{"formula": "Mo₃Nb₂Ta", "sg": "I4/mmm, tetragonal", "case": "I4/mmm chemical order, 67% hetero-pairs", "xc": "r²SCAN", "volume [Å³ per atom]": 16.7}
{"formula": "Au₄Cd₃La", "sg": "P4/mmm, tetragonal", "xc": "HSE", "density of states within about 0.2 eV of the Fermi level [states/eV per atom]": 0.334}
{"formula": "BiRh₄Zn₃", "sg": "I4/mmm, tetragonal", "xc": "PET-MAD-S 1.6 (machine-learned potential)", "volume [Å³ per atom]": 14.7}
{"formula": "Br₆SnTi", "sg": "C2/m, monoclinic", "case": "in the SnZrBr₆ lattice", "xc": "DSH", "calculated smallest direct gap [eV]": 2.294}
{"formula": "AsMnNaO₄", "sg": "I-4, tetragonal", "xc": "GGA-PBEsol", "formation energy [eV per atom]": -1.49}
{"formula": "CoNbSn", "sg": "P-62m, hexagonal", "xc": "GGA-PBEsol", "volume [Å³ per atom]": 15.9, "measured": "CoNbSn (F-43m): volume = 17.57 Å³/atom (diffraction)"}
{"formula": "Y2OsPt3Si4", "sg": "P-4m2", "case": "+2.4% biaxial strain in the (001) plane", "xc": "GGA-PBEsol", "density of states within about 0.2 eV of the Fermi level [states/eV per atom]": 0.314, "energy relative to the unstrained cell [meV/atom]": 15.62, "mean in-plane stress, positive in tension [GPa]": 6.147}
{"formula": "BFe₆Si₂", "sg": "P-62m, hexagonal", "case": "+3% equibiaxial strain in (0001), other strain components zero", "xc": "PET-OMat-S (machine-learned potential)", "energy relative to the unstrained cell [meV/atom]": 25.66, "mean in-plane stress, positive in tension [GPa]": 11.97}
{"formula": "AlNi₆Zr", "sg": "P4/mmm, tetragonal", "xc": "r2SCAN+rVV10", "formation energy [eV per atom]": -0.40}
{"formula": "Al₂Ca₃S₅Se", "sg": "R3, rhombohedral", "xc": "HSE", "calculated smallest direct gap [eV]": 3.053}
{"formula": "Fe₃Pt", "sg": "Pm-3n, cubic", "case": "magnetic ordering: UUD", "xc": "HSE", "magnetic moment [μB per atom]": 0.79, "measured": "Fe3Pt (Cu3Au (L1_2) type, ordered, Pm-3m): saturation moment per atom = 2.2 μB (extrapolated to 0 K, magnetization)"}
{"formula": "Al₂CuNiRh₂", "sg": "Cmmm, orthorhombic", "xc": "GGA-PBEsol", "density of states within about 0.4 eV of the Fermi level [states/eV per atom]": 0.575, "energy relative to the Fmm2 order [meV/atom]": -8.772}
{"formula": "Cs₂RbS₂Se₂Ta", "sg": "Ccc2, orthorhombic", "xc": "HSE", "volume [Å³ per atom]": 38.5}
{"formula": "AsGa₆P₂Sb₃", "sg": "P3m1, trigonal", "xc": "r2SCAN+D3(BJ)", "reflectance at 589 nm [%]": 37.09, "refractive index at 589 nm": 4.079, "extinction coefficient at 589 nm": 0.370, "refractive index at 193 nm": 1.132, "extinction coefficient at 193 nm": 2.648}
{"formula": "KNa2Au3AsP", "sg": "Cm", "case": "Cm order", "xc": "GGA-PBEsol", "energy relative to the R3m order [meV/atom]": 0.360}
{"formula": "S₂Ta", "case": "2D sheet, uniaxial strain εyy = +2.4%, y in-plane and ⊥ shortest lattice vector", "xc": "r²SCAN", "work function [eV]": 6.07}
{"formula": "Y2Pt4ZnGa3", "sg": "P-4m2", "case": "-3.6% uniaxial strain along [110]", "xc": "LDA", "density of states within about 0.2 eV of the Fermi level [states/eV per atom]": 0.428}
{"formula": "AgAl₄Cu₃O₈", "sg": "R-3m, rhombohedral", "xc": "SevenNet-0 (machine-learned potential)", "elastic constant C44 [GPa]": 27.94, "Poisson's ratio (Hill average)": 0.324, "longitudinal speed of sound in a polycrystal [km/s]": 6.874, "transverse speed of sound in a polycrystal [km/s]": 3.507, "elastic Debye temperature [K]": 534.0}
{"formula": "Fe3B2", "sg": "P4/mbm", "xc": "PET-OMat-S (machine-learned potential)", "formation energy [eV per atom]": -0.30}
{"formula": "AgCu₆Ni", "sg": "P2/m, monoclinic", "case": "at 2.5 gigapascals", "xc": "r²SCAN", "volume [Å³ per atom]": 11.9}
{"formula": "BiI₆KMg", "sg": "P312, trigonal", "case": "+1.5% equibiaxial strain in (0001), other strain components zero", "xc": "r²SCAN", "remark": "doubtful", "electron effective mass [electron masses]": 1.20}
{"formula": "CoFe₂Pd", "sg": "I4/mmm, tetragonal", "xc": "r²SCAN", "density of states within about 0.2 eV of the Fermi level [states/eV per atom]": 0.821, "mean Fermi velocity [10⁵ m/s]": 3.608, "spin polarisation near the Fermi level [%]": -69.73, "largest spin moment on one atom [μB]": 2.994}
{"formula": "Pt4Ag3Sn", "sg": "I4/mmm", "case": "+2.4% biaxial strain in the (110) plane", "xc": "HSE", "remark": "doubtful: the k-mesh, or the interpolation on it, may be too coarse", "density of states within about 0.2 eV of the Fermi level [states/eV per atom]": 0.323}
{"formula": "CoNi₂Ta", "sg": "P4/mmm, tetragonal", "xc": "EAM (force field)", "elastic constant C44 [GPa]": 118.1, "Poisson's ratio (Hill average)": 0.324, "longitudinal speed of sound in a polycrystal [km/s]": 5.216, "transverse speed of sound in a polycrystal [km/s]": 2.663, "elastic Debye temperature [K]": 387.8}
{"formula": "Bi₂O₆Te", "sg": "Aea2, orthorhombic", "xc": "mBJ", "hole mass (harmonic mean over directions) [m_e]": 3.349}
{"formula": "Nb₂RhTa₃", "sg": "P4/mmm, tetragonal", "case": "under biaxial strain of -1.5% in the (001) plane", "xc": "r²SCAN", "calculated band gap [eV]": 0.00}
{"formula": "Ac₂F₂SeTe", "sg": "P-3m1, trigonal", "xc": "TASK", "electron effective mass [electron masses]": 0.36}
{"formula": "MgSc2Ru", "sg": "P4/mmm", "xc": "LDA", "elastic Debye temperature [K]": 360.7}
{"formula": "CdLa2MnO6", "sg": "R-3", "xc": "PBEsol+DMFT", "largest lasting moment of a d shell in the paramagnet [μB]": 2.959, "largest instantaneous moment of a d shell [μB]": 3.161}
{"formula": "orthorhombic GePd", "case": "under biaxial strain of -3.6% in the (001) plane", "xc": "GGA-PBEsol", "volume [Å³ per atom]": 15.4, "measured": "unstrained GePd (Pnma): volume = 15.75 Å³/atom (diffraction)"}
{"formula": "CoHfIrSc", "sg": "F-43m, cubic", "xc": "HSE", "calculated band gap [eV]": 0.00}
{"formula": "Se₈Sn₃Zr", "sg": "P-3m1, trigonal", "xc": "r2SCAN+D3(BJ)", "volume [Å³ per atom]": 26.2}